{"compound": "SnAlW3Nb3", "space_group": "R3, #146", "method": "HSE06", "bulk modulus [GPa]": 219}
{"compound": "PbK2SeTe", "space_group": "P21/m, #11", "method": "PBEsol", "elastic Debye temperature [K]": 117.5}
{"compound": "Hg2Cd3Se5", "space_group": "I-4m2, #119", "method": "HSE12", "computed band gap [eV]": 1.0}
{"compound": "Al3P2N", "space_group": "I-4m2, #119", "method": "HSE06", "computed smallest direct gap [eV]": 1.690}
{"compound": "Sn2AuAg7Sb2", "space_group": "Fmm2, #42", "method": "rMS-RPBEl", "remark": "doubtful: it includes the strain energy of another functional's geometry", "formation energy [eV/atom]": 0.0}
{"compound": "Mn3Cd2SSe4", "space_group": "R3m, #160", "method": "HSE06", "remark": "not the ground state", "computed band gap [eV]": 1.4}
{"compound": "SbB3O6", "space_group": "C2, #5", "method": "HSE06+BSE", "binding energy of the lowest direct exciton [eV]": 0.936, "energy of the lowest bright exciton [eV]": 4.881, "refractive index at 589 nm with excitons": 1.973}
{"compound": "AgRhHf4", "space_group": "P4/mmm, #123", "method": "LDA", "volume [Å³/atom]": 19}
{"compound": "Al6NbTi", "space_group": "P4/mmm, #123", "method": "LDA", "volume [Å³/atom]": 15}
{"compound": "GaZnAu2Sr", "space_group": "I-4m2, #119", "method": "optB86b-vdW", "density of states within about 0.2 eV of the Fermi level [states/eV per atom]": 0.467}
{"compound": "TaTi3C", "space_group": "Pm-3m, #221", "method": "MACE-MPA-0 (machine-learned potential)", "volume [Å³/atom]": 15}
{"compound": "NSe", "space_group": "C2/c", "system": "at 2 GPa", "method": "r2SCAN+D3(BJ)", "lattice constant a [Å]": 9.310, "lattice constant b [Å]": 9.376, "lattice constant c [Å]": 6.262, "density [g/cm³]": 4.670, "mean distance to the nearest neighbour [Å]": 1.786, "shortest distance from N to its first shell of neighbours [Å]": 1.784, "lab value": "NSe (monoclinic, C2/c) at ambient pressure: density = 4.2 g/cm³; NSe (C2/c): a = 9.65, b = 9.73, c = 6.47 Å (on the paper's own axes)"}
{"compound": "ZnCuZrHf", "space_group": "P4mm, #99", "method": "PBEsol", "density of states within about 0.2 eV of the Fermi level [states/eV per atom]": 0.933, "mean Fermi velocity [10⁵ m/s]": 2.459, "shear modulus (Hill average) [GPa]": 34.41, "Young's modulus (Hill average) [GPa]": 94.65, "elastic constant C11 [GPa]": 148.6, "elastic constant C12 [GPa]": 114.3}
{"compound": "LaBaBS4", "space_group": "C2/m, #12", "method": "WC", "computed band gap [eV]": 1.9}
{"compound": "BiCuSeO", "space_group": "P4/nmm", "system": "at 12 GPa", "method": "r2SCAN", "lowest optical phonon at the zone centre (negative if imaginary) [cm⁻¹]": 72.85, "mean lattice thermal conductivity at 300 K [W/(m K)]": 3.756, "lattice thermal conductivity across the c axis at 300 K [W/(m K)]": 4.450, "lattice thermal conductivity along the c axis at 300 K [W/(m K)]": 2.366, "mean lattice thermal conductivity at 300 K with a single isotope of each element [W/(m K)]": 3.764, "lab value": "BiCuSeO (P4/nmm) at ambient pressure: thermal conductivity = 0.99 W/(m K); BiCuSeO (ZrCuSiAs type, P4/nmm): thermal conductivity = 0.6 W/(m K) (298 K, undoped); BiCuSeO (P4/nmm) at ambient pressure: thermal conductivity = 0.89 W/(m K) (polycrystal, 90% dense, 300 K, laser flash)"}
{"compound": "PdAs2", "space_group": "C2/c", "method": "LDA", "computed band gap [eV]": 0.3}
{"compound": "Y2ZnCu2Se5", "space_group": "Cm, #8", "method": "PBEsol", "computed band gap [eV]": 0.9}
{"compound": "CsCl-type cesium iodide", "space_group": "Pm-3m, #221", "system": "under an applied pressure of 2 GPa", "method": "PET-OMAD-S (machine-learned potential)", "longitudinal speed of sound in a polycrystal [km/s]": 2.637, "transverse speed of sound in a polycrystal [km/s]": 1.457, "elastic Debye temperature [K]": 140.9, "lab value": "CsI (CsCl structure, Pm-3m) at ambient pressure: longitudinal speed of sound = 2.212 km/s (polycrystal, derived from elastic constants and density, VRH average), transverse speed of sound = 1.267 km/s (polycrystal, derived from elastic constants and density, VRH average); CsI (CsCl type, Pm-3m) at ambient pressure: Debye temperature = 127 K (298 K)"}
{"compound": "Hg2SeTe", "space_group": "P3m1, #156", "system": "uniaxially strained by +2.25% along [1-100]", "method": "Stillinger-Weber (force field)", "volume [Å³/atom]": 31}
{"compound": "ZnBaSi3", "space_group": "I4mm, #107", "system": "at the lattice parameters of BaZnAl3", "method": "WC", "computed band gap [eV]": 0.0}
{"compound": "Ti2CuAl3", "space_group": "R-3m", "system": "+2.25% biaxial strain in the (11-20) plane", "method": "LDA", "density of states within about 0.2 eV of the Fermi level [states/eV per atom]": 0.985, "largest spin moment on one atom [μB]": 0.000, "energy relative to the unstrained cell [meV/atom]": 13.54, "mean in-plane stress, positive in tension [GPa]": 6.455}
{"compound": "Ir7Fe", "space_group": "Fm-3m, #225", "method": "LDA", "remark": "not the ground state", "spin polarisation near the Fermi level [%]": 1.20, "largest spin moment on one atom [μB]": 0.210}
{"compound": "Cu2ZrSi2", "space_group": "Fmmm, #69", "method": "MACE-MPA-0 (machine-learned potential)", "volume [Å³/atom]": 14}
{"compound": "In3GaP3Bi", "space_group": "Cm", "method": "r2SCAN+D3(BJ)-ATM+SOC", "computed band gap [eV]": 0.0}